First-principles data

Formula	Symmetry	System	Theory	Remark	Result	measured
B19 IrW	Pmma	-	SevenNet-l3i5 (machine-learned potential)	-	formation energy -0.32 eV/atom	-
ordered YIn0.5Ga0.5O3	P-6m2	-	SevenNet-0 (machine-learned potential)	-	volume 13.7 Å³/atom	-
NbTaPdSe6	-	2D form	DFT-r2SCAN	-	density of states within about 0.2 eV of the Fermi level 0.152 states/eV per atom	-
Ge2SiC	P-6m2	-	DFT (LDA)	-	density of states within about 0.2 eV of the Fermi level 0.204 states/eV per atom; mean Fermi velocity 3.490 10⁵ m/s	-
PbMgSSe	R3m	-	DFT-PBE	doubtful	mean electronic relative permittivity 9.732; long-wavelength refractive index (mean over directions) 3.120	-
CuBa2Se3	P-6	-	DFT-r2SCAN	-	volume 39.4 Å³/atom	-
Zr5Nb	Pmm2	-	DFT-PBEsol	-	formation energy 0.06 eV/atom	-
10H-ZnS	-	uniaxial [11-20] strain of -0.5%	Stillinger-Weber (force field)	-	volume 19.7 Å³/atom	unstrained ZnS (10-layer polytype, P63mc): volume 19.76 Å³/atom (diffraction)
CdI2-type HfS2	-	under uniaxial strain of +2% in the [1-100] direction, other dimensions fixed	PBE+D3(BJ)	-	hole mass (harmonic mean over directions) 0.700 m_e; energy relative to the unstrained cell 3.665 meV/atom; uniaxial stress, positive in tension 2.812 GPa	-
SnPtSe4	C2/m	+2.4% biaxial strain in the (100) plane, other dimensions held	DFT (LDA)	-	density of states within about 0.2 eV of the Fermi level 0.156 states/eV per atom	-
HfGeTi2S8	Pmm2	-	rVV10	-	volume 21.9 Å³/atom	-
MoSeTe	-	sheet, +4.8% biaxial strain in its plane	Stillinger-Weber (force field)	-	energy relative to the unstrained cell 51.47 meV/atom; mean in-plane stress, positive in tension 4.528 N/m	-
Fe8LaCa3	P-4m2	-	DFT-PBE	-	largest spin moment on one atom 1.880 μB	-
Pb2MgSe2Te	P-3m1	+2.4% uniaxial strain along [0001]	HSE06@PBE	-	theoretical smallest direct gap 1.325 eV	-
Cu6Au	R-3m	-	DFT (LDA)	doubtful: it includes the strain energy of another functional's geometry	formation energy 0.08 eV/atom	-
tetragonal Pt2Si	-	external pressure of 10 GPa	DFT-r2SCAN	-	theoretical band gap 0.00 eV	-